Simulation summary

Measurements on Co (P63/mmc) find a C44 of 75.5 GPa (single crystal, 300 K), a Poisson's ratio of 0.31 (hexagonal), a longitudinal speed of sound of 5798 m/s (hcp, polycrystal), a transverse speed of sound of 3.1 km/s (293 K) and a Debye temperature of 380 K (hcp, 293 K, calorimetric). Within PET-OMat-S (machine-learned potential), hcp cobalt (P63/mmc, no. 194) is found to have an elastic constant C44 of 80.31 GPa, a Poisson's ratio (Hill average) of 0.244, a longitudinal speed of sound in a polycrystal of 5.505 km/s, a transverse speed of sound in a polycrystal of 3.205 km/s and an elastic Debye temperature of 479.1 K.
InAlSb2 (Pmn21) (+1.5% biaxial strain in the (100) plane) was studied in PBEsol, where its lattice constant a equals 4.429 Å, its lattice constant b equals 7.848 Å, its lattice constant c equals 7.461 Å, its density equals 4.934 g/cm³, its mean distance to the nearest neighbour equals 2.719 Å and its shortest distance from In to its first shell of neighbours equals 2.806 Å.
zirconium titanate (I-4m2, no. 119) (biaxially strained by +3% in the (001) plane) was studied in AM05, where its volume equals 13.1 Å³ per atom.
RuIr2NbO8 (ruthenium iridium niobium oxide) (Imm2, no. 44) was studied in SevenNet-l3i5 (machine-learned potential), where its shear modulus (Hill average) equals 65.39 GPa, its Young's modulus (Hill average) equals 179.4 GPa, its Poisson's ratio (Hill average) equals 0.372, its longitudinal speed of sound in a polycrystal equals 6.080 km/s, its transverse speed of sound in a polycrystal equals 2.745 km/s and its elastic Debye temperature equals 411.1 K.
Within LDA, Al4P2AsSb (Pmm2, no. 25) (-1% axial strain in the [010] direction) is found to have a theoretical smallest direct gap of 0.685 eV.
When CoSi (P213) is measured, the formation enthalpy is -100 kJ/mol (298 K). cobalt monosilicide (P63/mmc, no. 194) (relaxed from the NiAs structure type) was studied in r2SCAN, where its formation energy equals -0.23 eV per atom.
In experiments on KCl (Fm-3m), the band gap is 8.7 eV. potassium chloride was studied in GW (G₀W₀@PBE), where its theoretical band gap equals 7.87 eV.
Within PBEsol, Zr3HfO8 (zirconium hafnium oxide) (P-4m2, no. 115) ((001)-plane biaxial strain: +2%, cell clamped out of plane) is found to have a mean distance to the nearest neighbour of 2.088 Å, a shortest distance from Zr to its first shell of neighbours of 2.091 Å and a longest distance from Zr to its first shell of neighbours of 2.091 Å.
MgZnO2 (magnesium zinc oxide) (C2/m, no. 12) was studied in SevenNet-0 (machine-learned potential), where its volume equals 9.9 Å³ per atom.
CdZn3SSe3 (R3m, no. 160) (-1% axial strain in the [1-100] direction) was studied in PBE0@PBE, where its theoretical band gap equals 2.79 eV.
nitratine (NaNO3) (R-3c) (-1% uniaxial strain along [11-20]) was studied in r2SCAN, where its mean transverse strain equals 0.397 %.
Zn3SeTe2 (P3m1, no. 156) was studied in LDA, where its formation energy equals -0.46 eV per atom.
PZT 50/50 (P4/mmm, no. 123) was studied in r²SCAN+rVV10, where its theoretical smallest direct gap equals 2.698 eV.
Within PBEsol, Al4AsPS3 (P-6m2, no. 187) is found to have a volume of 19.1 Å³ per atom.
Within HSE06@PBE, Te6O11Br2 (Cmcm, no. 63) (+4.5% shear deformation between [001] and [010]) is found to have a theoretical smallest direct gap of 3.635 eV.
TiSn3S4Se4 (C2/m, no. 12) (biaxially strained by +1% in the (010) plane) was studied in LDA, where its density of states within about 0.4 eV of the Fermi level equals 0.338 states/eV per atom, its energy relative to the unstrained cell equals 1.086 meV/atom and its mean in-plane stress, positive in tension equals 0.689 GPa.
InGaP2 (indium gallium phosphide) (P3m1, no. 156) was studied in PBE, where its volume equals 23.6 Å³ per atom.
A free-standing 2D crystal of ScTeCl (+3.6% in-plane uniaxial strain perpendicular to the shortest lattice vector, other dimensions fixed) was studied in r2SCAN (remark: without LO-TO splitting), where its highest zone-center phonon equals 452 cm⁻¹.
Within r²SCAN+rVV10, NbSnSe4 (P-3m1) is found to have a density of states within about 0.2 eV of the Fermi level of 0.367 states/eV per atom.
wurtzite gallium antimonide was studied in PBE, where its volume equals 30.0 Å³ per atom.
PtNi3Ge4 (Pm) was studied in PBEsol, where its volume equals 13.9 Å³ per atom.
Experiment gives ZrN (Fm-3m) a bulk modulus of 248 GPa. Within PBEsol, rocksalt zirconium nitride is found to have a bulk modulus of 272 GPa.
Within PBE, intermetallic NiCuIn (P3m1, no. 156) is found to have a density of states within about 0.2 eV of the Fermi level of 0.512 states/eV per atom and a mean Fermi velocity of 5.713 10⁵ m/s.
3C-silicon carbide (biaxially strained by +4.5% in the (001) plane) was studied in Tersoff (force field), where its energy relative to the unstrained cell equals 51.12 meV/atom and its mean in-plane stress, positive in tension equals 16.74 GPa.